Calculated properties

Formula	Symmetry	Case	Theory	Remark	Result	lab value
MnSO4	Cmcm	-	DFT (PBEsol)	-	calculated width of the largest electronic gap close to E<sub>F</sub> 1.276 eV; calculated E<sub>gap</sub> (HOMO-LUMO) 1.276 eV	-
rhombohedral Ge<sub>2</sub>STe	R3m	-	MS2	-	calculated width of the largest electronic gap close to E<sub>F</sub> 0.607 eV; calculated E<sub>gap</sub> (HOMO-LUMO) 0.607 eV	-
orthorhombic LaAlO<sub>3</sub> (LAO)	Imma	Ge-on-Al substitution, site fraction 1/8	optB86b-vdW	-	calculated width of the largest electronic gap close to E<sub>F</sub> 3.789 eV; calculated E<sub>gap</sub> (HOMO-LUMO) 0.000 eV	undoped LaAlO3 (perovskite, R-3c): band gap 5.6 eV
tetragonal GeSiO<sub>4</sub>	P-42<sub>1</sub>m	-	PBE+D3	-	calculated width of the largest electronic gap close to E<sub>F</sub> 3.002 eV; calculated E<sub>gap</sub> (HOMO-LUMO) 3.002 eV	-
hexagonal MoSSe	P-6m2	Cl-on-Se substitution, site fraction 1/8	HSE06 hybrid DFT	-	calculated width of the largest electronic gap close to E<sub>F</sub> 0.950 eV; calculated E<sub>gap</sub> (HOMO-LUMO) 0.000 eV; net μ<sub>spin</sub> per cell 1 μB; largest on-site spin moment 0.232 μB	MoSSe (P3m1): optical gap 1.78 eV (film, 1 layer, 0 K, photoluminescence of the neutral exciton)
monoclinic InGa<sub>4</sub>PAs<sub>4</sub>	Cm	Zn-on-Ga substitution (site 2 of 4), dopant: Zn, 25%	DFT (PBE)	-	calculated width of the largest electronic gap close to E<sub>F</sub> 0.294 eV; calculated E<sub>gap</sub> (HOMO-LUMO) 0.000 eV	-
monoclinic SnGe<sub>2</sub>N<sub>4</sub>	P2<sub>1</sub>/m	neutral Sn vacancy, 28-site supercell	DFT (PBEsol)	doubtful: the moment doesn't fit the electron count, so bands are partly filled on this k-mesh	calculated width of the largest electronic gap close to E<sub>F</sub> 0.580 eV; calculated E<sub>gap</sub> (HOMO-LUMO) 0.000 eV	-
tetragonal HfTiZr<sub>2</sub>O<sub>8</sub>	I-42m	vanadium-on-Hf substitution, site fraction 1/5	DFT (PBEsol)	doubtful	calculated width of the largest electronic gap close to E<sub>F</sub> 1.323 eV	-
orthorhombic SrCaSi	Pnma	As-on-Si substitution, dopant: As, 25%	DFT (PBE)	-	calculated width of the largest electronic gap close to E<sub>F</sub> 0.458 eV; calculated E<sub>gap</sub> (HOMO-LUMO) 0.000 eV	-
rhombohedral MgZnSiGeO<sub>6</sub>	R3	Cd-on-Mg substitution, site fraction 1/4	PBE0@PBE	-	calculated width of the largest electronic gap close to E<sub>F</sub> 5.514 eV; calculated E<sub>gap</sub> (HOMO-LUMO) 5.514 eV	-
ZrNCl (zirconium nitride chloride)	-	2D slab	PBE+D2	-	calculated width of the largest electronic gap close to E<sub>F</sub> 1.945 eV; calculated E<sub>gap</sub> (HOMO-LUMO) 1.945 eV	-
tetragonal PdF<sub>4</sub> (palladium tetrafluoride)	I4<sub>1</sub>md	Pt-on-Pd substitution, site fraction 1/6	HSE06@PBE	-	calculated width of the largest electronic gap close to E<sub>F</sub> 2.378 eV; calculated E<sub>gap</sub> (HOMO-LUMO) 2.378 eV	-
rhombohedral Cd<sub>2</sub>AsI	R3m	neutral Cd vacancy (4-fold site), 28-site supercell	DFT (PBE)	doubtful: the moment doesn't fit the electron count, so bands are partly filled on this k-mesh	calculated width of the largest electronic gap close to E<sub>F</sub> 0.437 eV; calculated E<sub>gap</sub> (HOMO-LUMO) 0.000 eV	-
orthorhombic Al<sub>5</sub>P<sub>2</sub>As<sub>2</sub>Sb	Imm2	Ge-on-P substitution (site 1 of 2), site fraction 1/6	DFT (PBEsol)	-	calculated width of the largest electronic gap close to E<sub>F</sub> 0.782 eV; calculated E<sub>gap</sub> (HOMO-LUMO) 0.000 eV	-
ilmenite-type ZnSiO3	R-3	-	PBEsol+U	-	calculated width of the largest electronic gap close to E<sub>F</sub> 3.745 eV; calculated E<sub>gap</sub> (HOMO-LUMO) 3.745 eV	-
layered α-lithium aluminum oxide	-	neutral Al vacancy, 28-site supercell	DFT (PBEsol)	-	calculated width of the largest electronic gap close to E<sub>F</sub> 6.219 eV; calculated E<sub>gap</sub> (HOMO-LUMO) 0.000 eV	-
YInN2	R-3m	neutral O interstitial, 28-atom cell	DFT (PBEsol)	-	calculated width of the largest electronic gap close to E<sub>F</sub> 1.673 eV; calculated E<sub>gap</sub> (HOMO-LUMO) 1.673 eV	-
2H-molybdenum disulphide	-	Br-on-S substitution, biaxial ε<sub>∥</sub> = +0.75% on (0001), doping level 1/16	r2SCAN+D3(BJ)-ATM+SOC	-	calculated width of the largest electronic gap close to E<sub>F</sub> 0.668 eV; calculated E<sub>gap</sub> (HOMO-LUMO) 0.000 eV	-
trigonal W<sub>2</sub>SeTe<sub>3</sub>	P3m1	I-on-Te substitution (site 3 of 3), site fraction 1/12	rev-vdW-DF2	-	calculated width of the largest electronic gap close to E<sub>F</sub> 0.473 eV; calculated E<sub>gap</sub> (HOMO-LUMO) 0.000 eV	-
ZnSb2O4	P42/mbc	neutral O vacancy (next to 2 Sb and 1 Zn), 28-atom cell	r2SCAN meta-GGA	-	calculated width of the largest electronic gap close to E<sub>F</sub> 1.417 eV; calculated E<sub>gap</sub> (HOMO-LUMO) 1.417 eV	-
GeSi3O8	Immm	neutral Ge-on-Si antisite (site 2 of 2), 48-atom cell	HSE06@PBE	-	calculated width of the largest electronic gap close to E<sub>F</sub> 5.864 eV; calculated E<sub>gap</sub> (HOMO-LUMO) 5.864 eV	-
InGa3S4	P3m1	-	HSE06+D3(BJ)	-	calculated width of the largest electronic gap close to E<sub>F</sub> 2.173 eV; calculated E<sub>gap</sub> (HOMO-LUMO) 2.173 eV	-
rhombohedral CuCrS<sub>2</sub> (copper chromium disulfide)	R3m	Pd-on-Cu substitution, site fraction 1/7	LAK	-	calculated width of the largest electronic gap close to E<sub>F</sub> 0.428 eV; calculated E<sub>gap</sub> (HOMO-LUMO) 0.000 eV	CuCrS2 (R3m): band gap 0.83 eV (nanostructure, UV-vis-NIR absorption)
orthorhombic Ag<sub>2</sub>Na<sub>2</sub>Cl<sub>3</sub>Br	Pmm2	neutral antisite Cl on the Br sublattice, 32-atom supercell, +2.4% in-plane biaxial strain, (001)-oriented in the ordered crystal's frame	HSE06@PBE	-	calculated width of the largest electronic gap close to E<sub>F</sub> 3.618 eV; calculated E<sub>gap</sub> (HOMO-LUMO) 3.618 eV	-